| Formula | Symmetry | Case | expt. | Theory | Remark | Result |
|---|---|---|---|---|---|---|
| Cu2FeSnSe4 | Fmm2, #42 | biaxial ε_∥ = -0.8%, (100) plane | Cu2FeSnSe4 (I-42m): band gap 1.16 eV (nanostructure, UV-vis absorption) | GGA-PBEsol | - | calculated band gap E_g 0.00 eV |
| Sc3AlO6 | R-3 | - | - | GGA-PBE | - | conduction-band effective mass 2.57 m0 |
| Cu3GaN | Pm-3m, #221 | at 10 GPa | - | GGA-PBEsol | - | average DOS within approximately ±0.2 eV of the Fermi level 0.359 states/eV per atom |
| WMo | Cmmm, #65 | biaxial ε_∥ = -1.5%, (001) plane | - | EAM (force field) | - | E_strain 11.82 meV/atom; ⟨σ_∥⟩ (tension positive) -8.165 GPa |
| cubic PbTiO3 | Pm-3m | - | - | GGA-PBEsol | - | calculated band gap E_g 1.60 eV |
| CoSi | P63/mmc, #194 | - | CoSi (P213): formation enthalpy -100 kJ/mol (298 K) | RPBE | doubtful: it includes the strain energy of another functional's geometry | formation enthalpy 0.16 eV per atom |
| Li4NH | I41/a, #88 | - | - | GGA-PBEsol | - | formation enthalpy -0.43 eV per atom |
| β-PbF2 | - | - | band gap 5.0 eV (cubic) | r²SCAN | - | calculated E_g^dir 5.075 eV |
| cubic Rb2Te | - | - | Rb2Te (phase not stated): band gap 3.3 eV | PBE0@PBE | - | calculated band gap E_g 3.31 eV |
| TaSiC2 | P3m1, #156 | - | - | GGA-PBEsol | - | mass density 7.943 g/cm3; ⟨d_NN⟩ 1.961 angstrom; unit-cell parameter a 3.207 angstrom; lattice parameter c 16.41 angstrom; ⟨d⟩ from the Ta site to its 4 NNs 2.065 angstrom |
| GePb4C5 | R3m, #160 | - | - | MACE-MPA-0 (machine-learned potential) | doubtful: it includes the strain energy of another functional's geometry | formation enthalpy 1.22 eV per atom |
| In2SiO5 | Pnma | - | - | HSE06@PBE | - | calculated band gap E_g 3.78 eV |